compound; symmetry; system; experiment; functional; remark; result
orthorhombic KLiTe; Pnma; -; -; HISS; -; calculated energy band gap 3.71 eV
trigonal Ba2SrAs2; P-3m1; -; -; MACE-MPA-0 (machine-learned potential); -; formation energy -1.04 eV atom⁻¹
orthorhombic NbTiVSi6; Fmm2; -; -; r2SCAN; -; ρ(300 K) 27.2 uOhm cm
orthorhombic MnO; Cmc21; -1% (001) biaxial strain; unstrained MnO (Fm-3m): ordered moment = 4.79 μB (for Mn); PBEsol; doubtful: it relaxed to a cell whose proportions differ from the given one's by over 8%; "frequency of the highest optical mode at Γ in the computed cell 507.9 cm-1; maximum local spin moment 3.688 Bohr magnetons; energy relative to the unstrained structure 0.691 meV atom⁻¹; average of the two in-plane principal stresses (tension taken as positive) -0.898 GPa"
cubic V3Si; -; ε = +1.6% along [111], all other strain components zero; -; r2SCAN; -; "density of states within about 0.2 eV of the Fermi energy 1.434 states/eV per atom; energy relative to the unstrained structure 2.739 meV atom⁻¹; applied uniaxial stress (σ > 0 for tension) 4.425 GPa"
monoclinic Mg3Te2S; Cc; -; -; r2SCAN; -; volume per atom 29.6 Å³/atom
CdZn3S4; Amm2; -1.6% biaxial strain in the (001) plane; Cd0.25Zn0.75S (alloy, P63mc): band gap = 3.2 eV (film, optical absorption); LDA; -; calculated minimum direct band gap 1.597 eV
FeB-type HfB; Pnma; -; -; BEEF-vdW; -; density of states within about 0.2 eV of the Fermi energy 0.436 states/eV per atom
AuZnGe; F-43m; -; -; rev-vdW-DF2; without LO-TO splitting; highest optical phonon frequency at Γ 147 cm-1
AlN; P42/mnm; +3% uniaxial strain along [110]; unstrained AlN (hexagonal, P63mc): density = 3.2 g/cm³; r2SCAN; -; "a-axis length 5.352 Å; c-axis lattice parameter 3.076 Å; mass density 3.092 g/cm³; average distance from each atom to its closest neighbor 1.870 Å; minimum distance from N to its nearest neighbors 1.860 Å; largest N–ligand distance in the first coordination shell 1.926 Å"
orthorhombic NiRu3Co4; C222; -; -; PBEsol+DMFT; -; calculated energy band gap 0.00 eV
orthorhombic Ta3W2Mo; Cmmm; -; -; PBEsol; -; volume per atom 16.5 Å³/atom
BaCdGa; P63/mmc; on the lattice of BaCdSn; -; mBEEF; -; density of states within about 0.2 eV of the Fermi energy 1.141 states/eV per atom
trigonal YIn2S3; P-3m1; -; -; PBEsol; -; bulk modulus B 49 GPa
monoclinic Cu2CdGeSeTe3; Cm; -; -; PBEsol; -; formation energy -0.17 eV atom⁻¹
orthorhombic PbCl2; -; at 8 gigapascals; PbCl2 (Pnma): band gap = 4.86 eV (probably a direct gap, at an unstated temperature, from optical spectra, on microcrystals embedded in NaCl); HSE06; -; calculated minimum direct band gap 4.878 eV
trigonal SrCaNBr; P-3m1; -; -; rev-vdW-DF2; -; volume per atom 22.2 Å³/atom
triclinic ordered Al0.75Ga0.25O; P1; uniaxial strain ε = +1.2% along [001]; -; PBEsol; -; ε(0) 7.4
cubic AuSnBi; F-43m; -; -; PBEsol+SOC; doubtful; density of states within about 0.2 eV of the Fermi energy 0.373 states/eV per atom
Ge2STe; Cm; -1% biaxial strain in the (001) plane; -; LDA; -; "energy relative to the unstrained structure 1.174 meV atom⁻¹; average of the two in-plane principal stresses (tension taken as positive) -0.856 GPa"
tetragonal K2TeBr4I2; I4/m; -; -; r2SCAN; -; formation energy -1.19 eV atom⁻¹
Ba2LaFeO6; Fm-3m; on the lattice of Ba2ScFeO6; -; LC-ωPBE; -; calculated energy band gap 7.28 eV
La2Cr2O3Se2; I4/mmm; on the lattice of La2Cr2O3S2; -; PBEsol; -; lowest q = 0 optical phonon frequency ν_opt (minus sign if imaginary) -181.8 cm-1
Cu6ZnGe; P-6m2; -; -; r2SCAN; -; "phonon-limited basal-plane resistivity at 300 K 8.383 uOhm cm; c-axis ρe-ph at 300 K 5.385 uOhm cm; λ 0.299; 300 K electron mean free path 13.89 nm"
InAl2N3; P-3m1; -; -; r2SCAN; -; "lowest q = 0 optical phonon frequency ν_opt (minus sign if imaginary) 160.2 cm-1; mean phonon thermal conductivity κph at a temperature of 300 K 15.56 W/mK; κL perpendicular to c at 300 K 16.53 W/mK; lattice thermal conductivity κL along c at 300 K 13.64 W/mK; lattice thermal conductivity (κxx + κyy + κzz)/3 at 300 K with one isotope per element 15.58 W/mK"
cubic BaSrFe2O6; Fm-3m; -; -; HSE06; -; calculated energy band gap 0.00 eV
trigonal Ti2MoVN4; P3m1; -; -; PBEsol+SOC; -; "density of states within about 0.2 eV of the Fermi energy 0.579 states/eV per atom; maximum local spin moment 0.416 Bohr magnetons; magnitude of the largest atomic orbital magnetic moment 0.007 Bohr magnetons"
CdPb5Se3Te3; P3m1; -; -; r2SCAN; -; lowest q = 0 optical phonon frequency ν_opt (minus sign if imaginary) 18.81 cm-1
Ti2AuNi3Al2; P-4m2; -; -; HSE06; without LO-TO splitting; highest optical phonon frequency at Γ 327 cm-1
rhombohedral Cs2KInCl6; R-3; -; -; r2SCAN; -; "lowest q = 0 optical phonon frequency ν_opt (minus sign if imaginary) 15.90 cm-1; average high-frequency dielectric constant 2.593; n_avg (long-wavelength limit, mean over directions) 1.610; signed birefringence (nε − nω) 0.001"
rhombohedral ordered Mg0.4Zn0.6Te; R3m; -; -; revM06; -; calculated minimum direct band gap 3.878 eV
Sc6N3S2O; C2/m; -; -; HSE06; -; formation energy -2.16 eV atom⁻¹